Computed values

formula  space group  system  experiment  theory  remark  result
TiTaC₂  P2/m, no. 10  -1.5% uniaxial strain along [001]  -  r²SCAN  -  average DOS within approximately ±0.4 eV of the Fermi level 0.271 states/eV per atom; strain energy 3.820 meV/atom; axial stress under uniaxial loading (tensile positive) -7.618 GPa
In₂NAs  P3m1, no. 156  -0.5% biaxial strain in the (10-10) plane  -  GGA-PBEsol  -  cell length c 6.545 Å; crystallographic density Dx 6.250 g/cc; mean nearest-neighbour distance 2.286 Å; min. As–1NN distance 2.537 Å; distance from arsenic to the furthest atom in its first coordination sphere 2.644 Å; ε⊥ (normal to the (101̄0) plane) 0.521 %
Sc₄In₂GaAlN₈  Cm, no. 8  +3% uniaxial strain along [010]  -  GGA-PBEsol  doubtful  average electron effective mass 0.44 m_0
B₁₂PbSn  P4/mmm, no. 123  at 6 GPa  -  DFT-LDA  -  calculated bandgap energy 0.77 eV
AgNiCrF₆  C2/c, no. 15  -  -  PBE+U  -  ΔHf -2.36 eV per atom
NbMoPt₂  Pm, no. 6  -  -  LAK  -  calculated bandgap energy 0.00 eV
MoSeTe  -  nanosheet, +1.5% uniaxial strain in its plane, at right angles to a shortest lattice vector  -  rSCAN  -  strain energy 2.047 meV/atom; σ2D (uniaxial, tensile positive) 1.376 N/m
AlGa  P4/mmm, no. 123  -  -  r²SCAN  without LO-TO splitting  top zone-centre optical mode 257 1/cm
MgCd₄O₅  P6₃mc, no. 186  -  -  SevenNet-l3i5 (machine-learned potential)  -  average volume per atom 16.2 Å³ per atom
MnBi  P6₃/mmc, no. 194  -1.5% biaxial strain in the (11-20) plane  MnBi (P63/mmc): ordered moment = 3.9 μB (for Mn, at 5 K, by neutron diffraction, on a single crystal)  revTPSS  -  average DOS within approximately ±0.2 eV of the Fermi level 0.486 states/eV per atom; average Fermi velocity 5.524 10⁵ m/s; spin polarisation in the vicinity of the Fermi level 2.03 %; maximum local spin moment 3.357 μB
In₈Te₄Se₃S  -  nanosheet, +0.75% biaxial strain in its plane  -  GGA-PBEsol  -  hole effective mass mh* harmonically averaged over directions 0.214 m_0; strain energy 0.762 meV/atom; average in-plane stress σ2D (+ tensile, − compressive) 0.456 N/m
LiHgPO₄  Pnma, no. 62  -  -  SevenNet-0 (machine-learned potential)  -  Hill-averaged shear modulus GH 13.35 GPa; VRH Young's modulus 37.50 GPa; Poisson's ratio (Hill) 0.405; isotropic aggregate VP 3.829 km s⁻¹; aggregate shear-wave velocity VS 1.533 km s⁻¹; θD^el 222.0 K
CdHgSTe  P4/mmm  at 3 GPa  -  GGA-PBEsol  -  lattice parameter along the a axis 3.996 Å; cell length c 5.743 Å; crystallographic density Dx 8.556 g/cc; mean nearest-neighbour distance 2.826 Å; min. Hg–1NN distance 2.826 Å; distance from mercury to the furthest atom in its first coordination sphere 2.872 Å
Li₂CoMn₃O₈  R3̄m, no. 166  +1% uniaxial strain along [11-20]  -  GGA-PBE  -  lattice parameter along the a axis 5.737 Å; cell length c 14.11 Å; crystallographic density Dx 4.499 g/cc; mean nearest-neighbour distance 1.930 Å; min. O–1NN distance 1.922 Å; distance from oxygen to the furthest atom in its first coordination sphere 1.959 Å
HfTa₃Al₂C₂  P3m1, no. 156  -  -  r²SCAN  -  ΔHf -0.67 eV per atom
Ge₂OS  P4̄m2, no. 115  -  -  rev-vdW-DF2  -  average volume per atom 18.1 Å³ per atom
ZnSnO₂  P4mm, no. 99  -  -  SevenNet-l3i5 (machine-learned potential)  doubtful: it includes the strain energy of another functional's geometry  ΔHf -1.16 eV per atom
Nb₂O₅  Pbam, no. 55  -  Nb2O5 (phase not stated): formation enthalpy = -455.2 kcal/mol (298 K, combustion calorimetry)  GGA-PBE  -  ΔHf -2.60 eV per atom
Y₃Pt₄  R3̄, no. 148  -  -  PET-OMat-S (machine-learned potential)  -  Hill-averaged shear modulus GH 28.38 GPa; VRH Young's modulus 78.47 GPa; single-crystal elastic constant C11 140.4 GPa; single-crystal elastic constant C12 93.53 GPa; single-crystal elastic constant C13 88.28 GPa; single-crystal elastic constant C33 186.8 GPa
Fe₂CoPd  P4/mmm, no. 123  +4.5% shear strain between [100] and [001]  -  GGA-PBEsol  -  mean nearest-neighbour distance 2.504 Å; min. Pd–1NN distance 2.504 Å; distance from palladium to the furthest atom in its first coordination sphere 2.619 Å
AlB2-type ScB2  P6/mmm  at 12 GPa  -  GGA-PBEsol  -  average DOS within approximately ±0.2 eV of the Fermi level 0.296 states/eV per atom; average Fermi velocity 6.203 10⁵ m/s
NbB₂  P6/mmm, no. 191  on the lattice of VB2  -  GGA-PBE  -  average DOS within approximately ±0.2 eV of the Fermi level 0.245 states/eV per atom; average Fermi velocity 10.20 10⁵ m/s
GaB₅N₆  P6̄2m, no. 189  -0.8% biaxial strain in the (11-20) plane  -  HSE06@PBE  -  calculated direct gap Eg,dir 5.269 eV
In₃GaNSb₃  Pmm2, no. 25  -  -  GGA-PBEsol  -  crystallographic density Dx 6.035 g/cc; mean nearest-neighbour distance 2.536 Å; lattice parameter along the a axis 4.218 Å; cell parameter along the b axis 4.280 Å; cell length c 12.09 Å; mean bond length between the N site and its 4 nearest neighbours 2.314 Å